Calculated properties

DFT-HSE06 gives Br substituting for Se in rock-salt SnSe [Fm-3m] (1 in 16) (remark: doubtful: it includes the strain energy of another functional's geometry) a substitution energy of 0.3 eV.

DFT-PBEsol predicts that BaCu2Te2(010) [#62] (slab thickness = 6.6 Å) has an ionization potential (IP) of 3.8 eV.

DFT-PBEsol predicts that an Al_Cd center in Na6CdGe2 [#12] (1 out of 4) has a substitution energy of 0.4 eV.

DFT-r2SCAN gives PbSn2Te3 [#71] a lattice constant a of 4.543 angstrom, a lattice constant b of 6.426 angstrom, a cell length c of 13.65 angstrom, a density ρ of 6.898 g/cm^3, a ⟨dNN⟩ of 3.188 angstrom and a smallest interatomic separation of 3.178 angstrom.

DFT-r2SCAN predicts that Zr2Ru3PdSi3 [#38] has a lattice constant a of 3.762 angstrom, a lattice constant b of 10.89 angstrom and a cell length c of 6.668 angstrom.

MACE-MPA-0 (machine-learned potential) predicts that a neutral C_i center in ZrCoZnIn [#216] (pure-element reservoirs, 32-atom supercell) has an E_f of 1.5 eV.

DFT-PBEsol gives TaNb3C2(100) [#31] (slab thickness = 6.1 Å) a density of states N(E) averaged over approximately EF ± 0.2 eV of 0.810 states/eV per atom.

HSE06+D3 gives AsSeBr [#11] a lattice constant a of 6.482 angstrom, a lattice constant b of 3.780 angstrom, a cell length c of 6.666 angstrom, a density ρ of 4.755 g/cm^3, a ⟨dNN⟩ of 2.568 angstrom and an average nearest-neighbor distance around Se (CN = 3) of 2.552 angstrom.

DFT-PBEsol gives V2Rh3(110) [#71] (slab thickness = 6.5 Å) a density of states N(E) averaged over approximately EF ± 0.2 eV of 0.988 states/eV per atom.

DFT (LDA) predicts that Ta4W4Mo3(100) [#12] (slab thickness = 14.3 Å) (remark: doubtful: it includes the strain energy of another functional's geometry) has a surface energy σ of 3.8 J m⁻².

DFT (LDA) gives Ni5SnSe2 [#139] a softest optical mode frequency at q = 0 (negative if unstable) of 79.40 cm-1.

PBEsol+D3 gives a (100) film of RbMgAgTe2 (ca. 9 Å thick, outermost tellurium exchanged for sulfur) an electron affinity (EA) of 2.9 eV.

DFT-HSE06 predicts that a neutral Va_C center (site 3 of 3) in Ta2NbC3 [#164] (calculated in a cell of 48 atoms) has a density of states N(E) averaged over approximately EF ± 0.4 eV of 0.282 states/eV per atom.

r2SCAN+rVV10+SOC predicts that a K_Ba center in BaTa4O6 [#123] (1 out of 4) has a substitution energy of 1.6 eV.

DFT-r2SCAN predicts that Fe3Pt(0001) [#194] (slab thickness = 19.2 Å) has a density of states N(E) averaged over approximately EF ± 0.2 eV of 0.797 states/eV per atom, a spin polarization near the Fermi level of -65.06 % and a highest spin moment of any atom of 3.179 μ_B.

DFT-r2SCAN predicts that YHf4Ru5 [P4/mmm] has a computed band-gap energy of 0.0 eV.

DFT-PBEsol gives CaCoPdGe2 [I-4m2] an average volume per atom of 17 Å³ per atom.

SOGGA predicts that SrV3O8(110) [#12] (slab thickness = 9.3 Å) has an ionization potential (IP) of 4.9 eV.

DFT-HSE06 gives a neutral Ru_Pd center in RuPdGaAl [#47] (pure-element reservoirs, 32-atom supercell) (remark: doubtful: it includes the strain energy of another functional's geometry) an E_f of 0.1 eV.

DFT-HSE06 gives CoSn4(110) [#142] (slab thickness = 8.7 Å) a density of states N(E) averaged over approximately EF ± 0.2 eV of 0.294 states/eV per atom.

rVV10 gives PtSe2 [#166] an average volume per atom of 23 Å³ per atom. In experiments on PtSe2 (P-3m1), the volume is 20.18 Å³/atom (diffraction).

rVV10 predicts that the (010) surface of Cs2In2As2O [C2/m] (10.8 Å film) (remark: doubtful: it includes the strain energy of another functional's geometry) has a surface energy σ of 0.6 J m⁻².

MS-PBEl gives a Lu_Sr center in scheelite SrWO4 (10% Lu-doped) (remark: doubtful: differences from other cells or methods may come from unequal k-meshes, smearings or other settings) a highest spin moment of any atom of 0.135 μ_B.

HISS gives TiV [#129] a computed band-gap energy of 0.0 eV.

PBEsol+DMFT gives SrB2MnO6 [#148] a long-time d-shell moment in the paramagnet (maximum over sites) of 2.985 μ_B and a highest instantaneous on-site magnetic moment of the d electrons of 3.178 μ_B.

TASK predicts that a neutral Va_Al center (site 2 of 2) in Ga4Al2PAs5 [#6] (calculated in a cell of 24 atoms) (remark: doubtful: the moment doesn't fit the electron count, so bands are partly filled on this k-mesh) has a total spin magnetic moment of the cell of 0.840 μ_B and a highest spin moment of any atom of 0.165 μ_B.

SCAN gives K2PdTe2(100) [#71] (slab thickness = 12.0 Å) a vacuum work function of 3.4 eV.

DFT-PBEsol predicts that BaMgO2(010) [#62] (slab thickness = 8.7 Å) has an ionization potential (IP) of 3.7 eV.

DFT-r2SCAN predicts that Sr4SbBr5 [#12] has a smallest interatomic separation of 3.069 angstrom.

BEEF-vdW predicts that a Be_Mn center (5-fold site) in Mn3N2 [#139] (1 out of 24) has a density of states N(E) averaged over approximately EF ± 0.4 eV of 0.582 states/eV per atom, a spin polarization near the Fermi level of 1.80 %, a total spin magnetic moment of the cell of 3.946 μ_B and a highest spin moment of any atom of 2.783 μ_B.

WC gives the (110) surface of B2 RhGa [Pm-3m] (10.6 Å film) a vacuum work function of 4.9 eV.

DFT-HSE06 gives CdHg3ZnSe5 [Imm2] a computed smallest direct gap of 0.521 eV.